Mg3B7O13Cl (F-43c): calculated and measured properties

Volume: calculated: r2SCAN 9.11 Å³/atom | measured: 9.23 Å³/atom (diffraction)